Computed values

* ScAs (P63/mmc), started as NiAs type: GGA-PBEsol theoretical electronic band gap 0.00 eV [lab value: ScAs (Fm-3m): band gap = 0 eV (metallic, no gap)]
* CsH₄KO₅S (Cm, monoclinic): GGA-PBE theoretical electronic band gap 3.79 eV
* ZnP2O6 (C2/c): RPBE theoretical electronic band gap 4.97 eV
* OV (I4̄m2, tetragonal), on the lattice of FeO: GGA-PBE theoretical electronic band gap 0.00 eV
* BiSb₄Tl₅ (Cm, monoclinic): DFT-LDA theoretical electronic band gap 0.00 eV
* O₂Sn (P3₁21, trigonal): HSE06@PBE theoretical electronic band gap 3.45 eV [lab value: O2Sn (rutile, P42/mnm): band gap = 3.5 eV]
* AsAuMn (P4/nmm, tetragonal), on the lattice of CuMnAs: GGA-PBE theoretical electronic band gap 0.00 eV
* NbO₄Ta (Pmmm, orthorhombic): r2SCAN+rVV10 theoretical electronic band gap 0.00 eV